Simulation summary

When ordered In₀.₅Ga₀.₅S₀.₂₅Se₀.₇₅ [P3m1, #156] is calculated with PET-OMat-S+D3(BJ) (machine-learned potential), the second-order elastic constant C44 is 9.19 GPa.

When Ti₃VC₂N₂ [R3m, #160] is calculated with PET-OMAD-S (machine-learned potential), the second-order elastic constant C44 is 187.7 GPa, the Poisson's ratio (Voigt–Reuss–Hill average) is 0.241, the polycrystalline P-wave velocity is 9.352 km s⁻¹, the shear sound speed (polycrystalline) is 5.465 km s⁻¹ and the Debye temperature from elastic constants is 857.5 K.

We ran GGA-PBEsol on fluorite-type PtSn2 [Fm-3m] and found that its second-order elastic constant C44 is 24.06 GPa.

We ran GGA-PBE on CuO (cupric oxide) [Fm3̄m, #225] and found that its second-order elastic constant C44 is 49.09 GPa.

When Ba3BPO3 [P63/mmc] is calculated with SevenNet-0 (machine-learned potential), the second-order elastic constant C44 is 19.19 GPa, the Poisson's ratio (Voigt–Reuss–Hill average) is 0.281, the polycrystalline P-wave velocity is 4.125 km s⁻¹, the shear sound speed (polycrystalline) is 2.276 km s⁻¹ and the Debye temperature from elastic constants is 265.3 K.

We ran PET-OMAD-S (machine-learned potential) on KN3 [P4/mmm] and found that its second-order elastic constant C44 is 0.46 GPa and its Poisson's ratio (Voigt–Reuss–Hill average) is 0.384.

When MoN (molybdenum mononitride) [P6₃/mmc, #194] (on the lattice of NbN) is calculated with PET-MAD-S 1.6 (machine-learned potential), the second-order elastic constant C44 is 103.4 GPa.

We ran PET-OMat-S (machine-learned potential) on BaSrPCl [P4/mmm, #123] and found that its second-order elastic constant C44 is 14.38 GPa, its Poisson's ratio (Voigt–Reuss–Hill average) is 0.252, its polycrystalline P-wave velocity is 4.087 km s⁻¹, its shear sound speed (polycrystalline) is 2.354 km s⁻¹ and its Debye temperature from elastic constants is 244.6 K.

Measurements on TaC (Fm-3m) find a C44 of 153 GPa (B1, single crystal, ultrasonics), a Poisson's ratio of 0.24 (experiment of Brown et al. 1966) and a Debye temperature of 616 K (calorimetric, per gram-atom of alloy, low-temperature heat capacity). When rock-salt tantalum carbide [Fm3̄m, #225] is calculated with GGA-PBEsol, the second-order elastic constant C44 is 183.0 GPa, the Poisson's ratio (Voigt–Reuss–Hill average) is 0.228, the polycrystalline P-wave velocity is 6.685 km s⁻¹, the shear sound speed (polycrystalline) is 3.970 km s⁻¹ and the Debye temperature from elastic constants is 589.7 K.

We ran PET-OMat-S (machine-learned potential) on beta-tin nitride and found that its second-order elastic constant C44 is 20.18 GPa.

When NiRu₂Zn [P4/mmm, #123] is calculated with MACE-MPA-0 (machine-learned potential), the second-order elastic constant C44 is 103.5 GPa, the Poisson's ratio (Voigt–Reuss–Hill average) is 0.367, the polycrystalline P-wave velocity is 4.978 km s⁻¹, the shear sound speed (polycrystalline) is 2.282 km s⁻¹ and the Debye temperature from elastic constants is 325.1 K.

We ran PET-OMAD-S (machine-learned potential) on TiTa5C6 [P-3m1] and found that its second-order elastic constant C44 is 207.3 GPa, its Poisson's ratio (Voigt–Reuss–Hill average) is 0.269, its polycrystalline P-wave velocity is 6.199 km s⁻¹, its shear sound speed (polycrystalline) is 3.483 km s⁻¹ and its Debye temperature from elastic constants is 522.5 K.

We ran rVV10 on GePbC₂ [P6̄m2, #187] and found that its second-order elastic constant C44 is 8.90 GPa and its Poisson's ratio (Voigt–Reuss–Hill average) is 0.279.

Experiment gives Pd (Fm-3m) a C44 of 71.7 GPa (single crystal, 300 K, adiabatic), a Poisson's ratio of 0.393 (polycrystal, 291 K, cast), a longitudinal speed of sound of 4372 m/s (polycrystal, 293 K), a transverse speed of sound of 1932 m/s (polycrystal, 293 K) and a Debye temperature of 275 K (fcc, calorimetric, approximate). When Pd (palladium) is calculated with GGA-PBE, the second-order elastic constant C44 is 67.24 GPa, the Poisson's ratio (Voigt–Reuss–Hill average) is 0.378, the polycrystalline P-wave velocity is 4.490 km s⁻¹, the shear sound speed (polycrystalline) is 1.987 km s⁻¹ and the Debye temperature from elastic constants is 268.8 K.

When Fe₂CoNi [P4/mmm, #123] is calculated with EAM (force field), the second-order elastic constant C44 is 97.13 GPa.

When ordered Sn₀.₆₂₅Si₀.₃₇₅ [P3m1, #156] is calculated with PET-OMAD-S (machine-learned potential), the second-order elastic constant C44 is 18.54 GPa.